DFT results

Task: estimate the WC result for L12 ScIr3 in Pm-3m (at 2 GPa).
Answer: density of states N(E) averaged over approximately E_F ± 0.2 eV 1.026 states/eV per atom and average Fermi velocity 4.021 10⁵ m/s

Q: What does HSE06+D3(BJ) give for monoclinic Hf2SnSe4Te2 in C2/m (using the Hf2TiSe4Te2 cell parameters)?
A: The density of states N(E) averaged over approximately E_F ± 0.2 eV is 0.135 states/eV per atom.

Q: What does PBEsol+SOC give for Ti2Co3Al in P4/mmm?
A: The density of states N(E) averaged over approximately E_F ± 0.2 eV is 0.738 states/eV per atom, the largest on-site spin moment is 0.918 μB and the largest single-atom μ_orb (magnitude) is 0.030 μB.

Q: What does AM05 give for rocksalt InP ((001) plane strained biaxially by -1%)?
A: The density of states N(E) averaged over approximately E_F ± 0.2 eV is 0.540 states/eV per atom, the average Fermi velocity is 7.353 10⁵ m/s, the elastic strain energy is 2.151 meV per atom and the ⟨σ_∥⟩ (tension positive) is -1.855 GPa.

Task: estimate the AM05 result for tetragonal YZn2Ga2 in I4/mmm.
Answer: density of states N(E) averaged over approximately E_F ± 0.2 eV 0.238 states/eV per atom

Task: estimate the OFR2 result for hexagonal Sc3RhPd2Ga3 in P-62m.
Answer: density of states N(E) averaged over approximately E_F ± 0.2 eV 0.640 states/eV per atom

Task: estimate the DFT-r2SCAN result for orthorhombic TiNb3B4 in Pmm2.
Answer: density of states N(E) averaged over approximately E_F ± 0.2 eV 0.265 states/eV per atom, G_H 206.6 GPa, Young's modulus (Voigt–Reuss–Hill average) 489.3 GPa, Hill-averaged Poisson ratio 0.184, longitudinal sound velocity v_l (polycrystalline) 8.825 km s⁻¹ and aggregate shear-wave velocity V_S 5.490 km s⁻¹

Task: estimate the DFT-PBEsol result for hexagonal Pt2Ge in P6_3/mmc.
Answer: density of states N(E) averaged over approximately E_F ± 0.2 eV 0.528 states/eV per atom

Task: estimate the SCAN result for cubic Cu2CoSn in F-43m (using the Au2CoSn cell parameters).
Answer: density of states N(E) averaged over approximately E_F ± 0.2 eV 0.294 states/eV per atom, average Fermi velocity 9.083 10⁵ m/s, spin polarisation near the Fermi level -14.48 % and largest on-site spin moment 1.938 μB

Q: What does PBEsol+D3(BJ) give for tetragonal AgCuBi in I4/mmm (using the AgCuSn cell parameters)?
A: The density of states N(E) averaged over approximately E_F ± 0.2 eV is 0.363 states/eV per atom.

Task: estimate the rev-vdW-DF2 result for orthorhombic Ag3Pd3InSb in Imm2 ((010) plane strained biaxially by +1.2%).
Answer: density of states N(E) averaged over approximately E_F ± 0.2 eV 0.378 states/eV per atom

Task: estimate the r2SCAN+SOC result for tetragonal Nb8In in I4/mmm.
Answer: density of states N(E) averaged over approximately E_F ± 0.2 eV 1.029 states/eV per atom

Task: estimate the DFT-HSE06 result for rhombohedral DyTlSe2 in R-3m (remark: doubtful: the run may have ended in a false, metastable or unconverged electronic or spin state).
Answer: density of states N(E) averaged over approximately E_F ± 0.2 eV 0.773 states/eV per atom, spin polarisation near the Fermi level -93.62 % and largest on-site spin moment 4.843 μB

Q: What does DFT-HSE06 give for trigonal V5Mo4 in P-3m1 (using the Nb5Mo4 cell parameters)?
A: The density of states N(E) averaged over approximately E_F ± 0.2 eV is 1.005 states/eV per atom.

Task: estimate the DFT (LDA) result for tetragonal ZnSiAs2 in I-42d (using the SnSiAs2 cell parameters).
Answer: density of states N(E) averaged over approximately E_F ± 0.2 eV 0.325 states/eV per atom

Q: What does DFT (LDA) give for hexagonal MnCoGe in P6_3/mmc?
A: The density of states N(E) averaged over approximately E_F ± 0.2 eV is 0.833 states/eV per atom, the spin polarisation near the Fermi level is -16.24 % and the largest on-site spin moment is 2.239 μB.
Experimentally, it has an ordered moment of 2.4 μB (hexagonal Ni2In-type, for Mn, NMR).

Q: What does TASK give for tetragonal NbW2Al5 in P4/mmm?
A: The density of states N(E) averaged over approximately E_F ± 0.2 eV is 0.592 states/eV per atom.

Q: What does DFT-r2SCAN give for CuGeBi2 in I-42d?
A: The density of states N(E) averaged over approximately E_F ± 0.2 eV is 0.451 states/eV per atom.

Q: What does DFT-HSE06 give for hexagonal Zr3Rh2Ga4 in P-6 (external pressure of 8 GPa)?
A: The density of states N(E) averaged over approximately E_F ± 0.2 eV is 0.201 states/eV per atom.

Q: What does BEEF-vdW give for rhombohedral VMoS2Se2 in R3m ((0001) plane strained biaxially by -2.4%)?
A: The density of states N(E) averaged over approximately E_F ± 0.2 eV is 0.215 states/eV per atom, the spin polarisation near the Fermi level is -38.30 % and the largest on-site spin moment is 0.778 μB.

Q: What does DFT-PBEsol give for tetragonal SrVCoP2 in I-4m2?
A: The density of states N(E) averaged over approximately E_F ± 0.2 eV is 0.845 states/eV per atom, the spin polarisation near the Fermi level is 25.50 %, the largest on-site spin moment is 0.411 μB, the magnetocrystalline anisotropy per atom (positive favours an easy axis over an easy plane) is 0.002 meV per atom, the MCA energy density (+ easy axis, − easy plane) is 0.021 MJ/m³ and the orbital magnetic moment μ_L of the most magnetic species is 0.002 μB.

Q: What does DFT-PBEsol give for Sc5Ag4Zn in P4/mmm (-4.5% uniaxial strain along [110])?
A: The density of states N(E) averaged over approximately E_F ± 0.2 eV is 0.891 states/eV per atom and the longitudinal stress in uniaxial tension (+) or compression (−) is -4.212 GPa.

Task: estimate the DFT-HSE06 result for tetragonal Y2CuZn4Ga3 in P-4m2 (under biaxial strain of +2% in the (100) plane, other dimensions fixed).
Answer: density of states N(E) averaged over approximately E_F ± 0.2 eV 0.302 states/eV per atom, elastic strain energy 8.615 meV per atom and ⟨σ_∥⟩ (tension positive) 3.578 GPa

Task: estimate the DFT-HSE06 result for Zr4C2PSe in P-6m2.
Answer: density of states N(E) averaged over approximately E_F ± 0.2 eV 0.313 states/eV per atom, G_H 125.7 GPa, Young's modulus (Voigt–Reuss–Hill average) 304.2 GPa, C11 313.7 GPa, C12 89.85 GPa and C13 105.0 GPa